First-principles data

Formula, Space group, Functional, Result, expt.
Ga7TcSi8O28, P1, r²SCAN, shear modulus 65 GPa; Young's modulus 166 GPa, -
Ba8Lu3HfTa4O24, Pm-3m, r²SCAN, net moment 0.00 μB/atom, -
ordered CuGa1.5Al1.5Te0.5S4.5, P1, r²SCAN, volume 21.1 Å³/atom, -
Y2C electride, -, r2SCAN+rVV10, volume 22.9 Å³/atom, volume 22.71 Å³/atom (diffraction)